Boltzmann equation in PET-MAD, on a structure that the potential relaxed and DFT didn't predicts that orthorhombic CaZnO<sub>2</sub> [Pnma, No. 62] (temperature: 300) has a mean lattice thermal conductivity at 300 K by the Boltzmann equation in a learned potential of 3.97 W/(m K), a lattice thermal conductivity in its best direction at 300 K by the Boltzmann equation in a learned potential of 5.65 W/(m K), a lattice thermal conductivity in its worst direction at 300 K by the Boltzmann equation in a learned potential of 2.92 W/(m K), a ratio of the best direction's lattice thermal conductivity to the worst's at 300 K by the Boltzmann equation in a learned potential of 1.94, a mean lattice thermal conductivity with one isotope of each element at 300 K by the Boltzmann equation in a learned potential of 4.03 W/(m K) and a mean width of the phonons, as a share of their frequency, at 300 K by the Boltzmann equation in a learned potential of 3.63 %.

HSE06 predicts that orthorhombic LaYO<sub>3</sub> has a magnetic moment of 0.0 μB/atom.

an optimally tuned hybrid (PBE-based, with a spin-orbit correction) gives tetragonal CuAlSi<sub>2</sub>As<sub>4</sub> [I-4, No. 82] a computed excess of the least direct gap over the band gap, by the optimally tuned hybrid of 0.00 eV.

r²SCAN predicts that cubic LiNbZn<sub>6</sub> [Fm-3m, No. 225] has a bulk modulus of 98 GPa.

r²SCAN gives cubic CuBe<sub>2</sub> [Fd-3m, No. 227] a volume of 9 Å³/atom.

r²SCAN gives orthorhombic LuGa<sub>2</sub>Al [Cmcm, No. 63] a volume of 18 Å³/atom.

revTPSS predicts that half-Heusler ZrRuTe has a formation energy of -0.7 eV/atom.

r²SCAN predicts that the (101) face of tetragonal SrAg<sub>2</sub>Si<sub>2</sub> [I4/mmm, No. 139] has a work function of 2.4 eV.

r2SCAN+DMFT at 600 K with no U on the anions, paramagnetic, from the conductivity under 0.5 eV gives tetragonal ordered Hf<sub>0.5</sub>Ti<sub>0.5</sub>N [P4/mmm, No. 123] a plasma energy of the conductivity under 0.5 eV by DMFT of 7.31 eV.

r2SCAN+rVV10 gives SrSe3 [Aea2] a formation energy of -1.1 eV/atom.

r2SCAN+rVV10 predicts that trigonal HgTe<sub>5</sub> [P3<sub>2</sub>21, No. 154] (temperature: 300) has a lattice thermal conductivity in its best direction at 300 K by the Boltzmann equation in r2SCAN of 0.66 W/(m K), a mean lattice thermal conductivity with one isotope of each element at 300 K by the Boltzmann equation in r2SCAN of 0.54 W/(m K), a share of the heat-carrying phonons' scattering that is by four-phonon collisions at 300 K by the Boltzmann equation in r2SCAN of 15.9 %, a free path beyond which half of the heat is carried at 300 K by the Boltzmann equation in r2SCAN of 22.4 nm, a lattice thermal conductivity along a at 300 K by the Boltzmann equation in r2SCAN of 0.47 W/(m K) and a lattice thermal conductivity along b at 300 K by the Boltzmann equation in r2SCAN of 0.47 W/(m K).

HSE06 with spin-orbit coupling predicts that tetragonal Mo<sub>3</sub>Sb<sub>4</sub>AsTe<sub>2</sub> [I4/mmm, No. 139] has an excess of the least direct gap over the band gap by HSE06 with spin-orbit coupling of 0.17 eV and a narrowing of HSE06's band gap by spin-orbit coupling of 0.01 eV.

r2SCAN+U predicts that BiCu2O4 [I-4] has a formation energy of -0.9 eV/atom.

r²SCAN gives tetragonal Ti<sub>2</sub>MoCu [P4/nmm, No. 129] a volume of 15 Å³/atom.

r²SCAN gives trigonal Ta<sub>2</sub>Nb<sub>2</sub>V<sub>7</sub>Ge [P3m1, No. 156] a shear modulus of 69 GPa and a Young's modulus of 186 GPa.

r²SCAN gives tetragonal SrHg<sub>2</sub>Bi<sub>2</sub> [I4<sub>1</sub>/amd, No. 141] a volume of 37 Å³/atom.

r²SCAN gives rhombohedral GaAl<sub>2</sub>C [R-3m, No. 166] a magnetic moment of 0.0 μB/atom.

Boltzmann equation in r2SCAN+U, with Rh's mass set to 204 predicts that orthorhombic RhVO<sub>4</sub> [Cmcm, No. 63] (temperature: 300, grain: 50, mass of: Rh, mass: 204.0) has a mean lattice thermal conductivity in grains of 50 nm at 300 K by the Boltzmann equation in r2SCAN+U, with one element's mass changed of 9.88 W/(m K).

Experiment gives HfO2 (monoclinic, P21/c) a smallest direct gap of 5.61 eV (powder, 300 K, diffuse reflectance). HSE06 predicts that cubic HfO<sub>2</sub> [Pa-3, No. 205] has a computed least direct gap of 6.13 eV.

r²SCAN predicts that the (001) face of tetragonal Bi<sub>2</sub>Nb<sub>10</sub>O<sub>7</sub> [I4/mmm, No. 139] has a work function of 3.5 eV.

r²SCAN gives rhombohedral CuBe<sub>6</sub> [R-3, No. 148] a volume of 8 Å³/atom.

r2SCAN, from the optical spectrum predicts that Al2H [P42/mnm] has a plasma energy of the free electrons of 10.62 eV.

r²SCAN gives Sr2AgHg2(AsO4)3 [I41/acd] a density of 6.49 g/cm³, an energy above competing phases of 32 meV/atom and a cohesive energy of 4.07 eV/atom.

r²SCAN predicts that tetragonal Ra<sub>2</sub>BiO<sub>4</sub> [I4/mmm, No. 139] has a formation energy of -2.1 eV/atom.

r²SCAN gives rhombohedral Ca<sub>2</sub>Y<sub>3</sub>N<sub>4</sub> [R-3m, No. 166] a magnetic moment of 0.0 μB/atom.

r²SCAN gives monoclinic ordered Ga<sub>0.5</sub>Al<sub>0.5</sub>BO<sub>3</sub> [P2/c, No. 13] a shear modulus of 98 GPa and a Young's modulus of 248 GPa.

anisotropic Eliashberg theory in r2SCAN predicts that TiAl3-type TaPd<sub>3</sub> has a superconducting temperature by anisotropic Eliashberg theory in r2SCAN of 0.0 K.

r2SCAN+rVV10 gives Bi6CdTe4 [P-3m1] a density of 8.29 g/cm³, an energy above competing phases of 32 meV/atom, a cohesive energy of 2.61 eV/atom and a states at Fermi level of 0.081 per eV per atom.

r²SCAN gives D03 Cu<sub>3</sub>Al a root-mean-square Fermi velocity of 12.46 10⁵ m/s, a plasma frequency along a of 9.25 eV, a plasma frequency along b of 9.25 eV and a plasma frequency along c of 9.25 eV.

r²SCAN predicts that monoclinic BaLa<sub>2</sub>Si<sub>2</sub>O<sub>8</sub> [C2/c, No. 15] has a density of 5.78 g/cm³, an energy above competing phases of 60 meV/atom and a cohesive energy of 6.64 eV/atom.

r2SCAN+rVV10 predicts that the (01-18) face of rhombohedral MgAs<sub>2</sub>Br<sub>2</sub> [R-3m, No. 166] has a surface energy of 0.5 J/m2.

r²SCAN predicts that the (211) face of cubic Fe<sub>3</sub>Co<sub>4</sub>Ga [Im-3m, No. 229] has a work function of 4.4 eV.